Calculated properties

Crystal; Symmetry; Theory; Result; lab value
Li2AgGe; R-3m, No. 166; r2SCAN+rVV10; atomic volume 15.0 Å³/atom; volume 15.20 Å³/atom (150 K, diffraction)
defect chalcopyrite HgAl2Te4; -; r2SCAN, of the electrons alone, at long wavelengths; "optical anisotropy Δn 0.066; refractive index n 2.878"; -